{"formula": "orthorhombic Gd2Pt3Ge2", "sg": "Pbam", "xc": "PBE+U", "energy of formation [eV/atom]": -1.02}
{"formula": "AlTaC2", "sg": "P4/mmm", "xc": "DFT (PBEsol)", "energy of formation [eV/atom]": -0.15}
{"formula": "CaCuPbO4", "sg": "I4mm", "xc": "SevenNet-l3i5 (machine-learned potential)", "energy of formation [eV/atom]": -1.27}
{"formula": "orthorhombic In8Sb7As", "sg": "Fmm2", "xc": "LAK", "remark": "doubtful: it includes the strain energy of another functional's geometry", "energy of formation [eV/atom]": -0.31}
{"formula": "Cu2NiSn", "sg": "Fm-3m", "expt.": "Cu2NiSn (alloy, Fm-3m): formation enthalpy = -56.39 kJ/mol (298 K, tin solution drop calorimetry)", "xc": "MACE-MPA-0 (machine-learned potential)", "energy of formation [eV/atom]": 0.04}
{"formula": "rhombohedral Mg5S4Se", "sg": "R3m", "xc": "DFT (PBEsol)", "energy of formation [eV/atom]": -1.37}
{"formula": "hexagonal GaP (gallium phosphide)", "sg": "P63/mmc", "expt.": "GaP (F-43m): formation enthalpy = -103.2 kJ/mol (298 K, tin solution calorimetry)", "xc": "DFT-LDA", "energy of formation [eV/atom]": -0.02}
{"formula": "VS", "sg": "P-6m2", "expt.": "VS (B8, P63/mmc): formation enthalpy = -188 kJ/mol (298 K)", "xc": "r2SCAN meta-GGA", "energy of formation [eV/atom]": -1.01}
{"formula": "hexagonal HfRuN2", "sg": "P-6m2", "xc": "r2SCAN meta-GGA", "remark": "doubtful: it includes the strain energy of another functional's geometry", "energy of formation [eV/atom]": -0.33}
{"formula": "rhombohedral Na2NbSbO6", "sg": "R-3", "case": "R-3 configuration, 100% heteroatomic pairs", "xc": "vdW-DF", "remark": "doubtful: it includes the strain energy of another functional's geometry", "energy of formation [eV/atom]": -2.08}
{"formula": "rhombohedral ZrHfCN", "sg": "R3m", "xc": "DFT (PBEsol)", "energy of formation [eV/atom]": -1.53}
{"formula": "hexagonal NbS (niobium monosulfide)", "sg": "P-6m2", "xc": "MACE-MPA-0 (machine-learned potential)", "energy of formation [eV/atom]": -1.00}